An isolated sheet of ZrSe$_2$ (R$\bar{3}$m, rhombohedral) (4-layer slab) was studied in LDA, where its ionization energy equals 5.79 eV. When ZrSe2 (P-3m1) is measured, the ionisation energy is 6.12 eV (single crystal, (001) face, photoemission).

Within PBEsol, Mg3Pd4Al2 (P-3m1) is found to have a mean atomic volume of 15.2 Å^3/atom.

A Fe atom occupying a Nb lattice site (Fe$_\text{Nb}$) in 2H-NbSe$_2$ (P6$_3$/mmc, hexagonal) (1 in every 8 substituted) was studied in rVV10, where its average DOS within approximately ±0.4 eV of the Fermi level equals 0.514 states/eV per atom, its net spin magnetisation per cell equals 2.606 μ_B and its largest single-site spin moment (m$_{max}$) equals 0.329 μ_B.

Mo substituting for Sn in Sr2SnO4 (P42/ncm) (1 in 4) was studied in SCAN0, where its computed E$_{gap}$ (HOMO-LUMO) equals 3.055 eV and its net spin magnetisation per cell equals 2 μ_B.

A (110) slab of Sr$_2$Ca (I4/mmm, tetragonal) (thickness t = 11.6 Å) was studied in HSE06, where its computed energy gap equals 0.00 eV.

Within HSE06, a neutral O interstitial (O$_\text{i}$) in AuAg$_7$ (Fm$\bar{3}$m, cubic) (calculated in a cell of 32 atoms) (remark: doubtful) is found to have an average DOS within approximately ±0.4 eV of the Fermi level of 0.239 states/eV per atom.

A (11$\bar{2}$0) slab of Al$_2$B$_2$P$_3$As (P3m1, trigonal) (thickness t = 7.0 Å) was studied in HSE06, where its conduction band minimum below the vacuum level equals 3.92 eV.

A (010) slab of TiNbNi (Ima2, orthorhombic) (thickness t = 9.1 Å) was studied in HSE06, where its WF equals 3.47 eV.

A Cl atom occupying a C lattice site (Cl$_\text{C}$) in MgSc$_2$CSb (P2/m, monoclinic) (1 in every 6 substituted) was studied in PBEsol, where its average DOS within approximately ±0.4 eV of the Fermi level equals 0.605 states/eV per atom.

Within r2SCAN+D3(BJ), an isolated sheet of ZrSSe (P2/m, monoclinic) (4-layer slab) is found to have a conduction band minimum below the vacuum level of 5.40 eV.

Neutral antisite Pb on the Se sublattice (Pb$_\text{Se}$) (site 2 of 2) in Pb$_4$SSe$_3$ (Imm2, orthorhombic) (calculated in a cell of 32 atoms) was studied in HSE06 (remark: doubtful), where its net spin magnetisation per cell equals 0.250 μ_B and its largest single-site spin moment (m$_{max}$) equals 0.060 μ_B.

Within HSEsol, a neutral Cd vacancy in CdSnAs2 (P-4m2) (32-atom cell) (remark: doubtful) is found to have a computed E$_{gap}$ (HOMO-LUMO) of 0.106 eV.

Sc$_6$PAs$_5$ (C2/m, monoclinic) was studied in HSE06, where its computed energy gap equals 0.00 eV.

Eu$_2$Zn$_4$SiGe$_3$ (Amm2, orthorhombic) was studied in PBEsol+D3(BJ)+U (remark: doubtful: it includes the strain energy of another functional's geometry), where its ΔH$_{mix}$ relative to EuZn$_2$Si$_2$ (I4/mmm) and EuZn$_2$Ge$_2$ (I4/mmm) equals 1.355 meV atom⁻¹.

Within r2SCAN, a Cu atom occupying a Zn lattice site (Cu$_\text{Zn}$) in CaMgYZn (F$\bar{4}$3m, cubic) (1 in every 8 substituted) is found to have a ΔE$_{sub}$ of 0.68 eV.

Li3BiO4 (I-43m) was studied in AM05 (remark: doubtful), where its hole effective mass (harmonic mean over directions) equals 2.354 m_e.

The (10-10) surface of Pb2Sn2S3Se (R-3m) (4.8 Å film) was studied in HISS, where its ionization energy equals 4.95 eV.

Within r2SCAN, a neutral Al vacancy (2-fold site) in CoAl5 (I4/mcm) (24-atom cell) is found to have an average DOS within approximately ±0.4 eV of the Fermi level of 0.387 states/eV per atom.

Within HSE06, a Se atom occupying a N lattice site (Se$_\text{N}$) (next to 3 Al and 1 Ga) in In$_2$Ga$_3$Al$_2$N$_7$ (Cm, monoclinic) (1 in every 21 substituted) is found to have a computed widest gap in the density of states around E$_F$ of 2.006 eV and a computed E$_{gap}$ (HOMO-LUMO) of 0.000 eV.

A N atom occupying an O lattice site (N$_\text{O}$) (site 2 of 2) in Mg$_5$VO$_6$ (C2/m, monoclinic) (1 in every 18 substituted) was studied in r2SCAN, where its ΔE$_{sub}$ equals 3.44 eV.

TiPt$_3$Se$_8$ (P2/m, monoclinic) was studied in r2SCAN+rVV10 (remark: doubtful: it includes the strain energy of another functional's geometry), where its E$_f$ equals -0.62 eV/atom.

Within BEEF-vdW, Cu$_3$SbSe$_4$ (Pmn2$_1$, orthorhombic) is found to have an average DOS within approximately ±0.4 eV of the Fermi level of 0.372 states/eV per atom.

Within LDA, a (100) slab of UBi$_2$ (P4/nmm, tetragonal) (thickness t = 11.0 Å) (remark: not the ground state; doubtful: the cells may differ in a second way, such as a distortion that only some of them made, so their differences needn't come from the stated change) is found to have a WF of 4.11 eV.

Within PBEsol, IrRhCoAl3 (P4mm) is found to have a mean atomic volume of 12.6 Å^3/atom.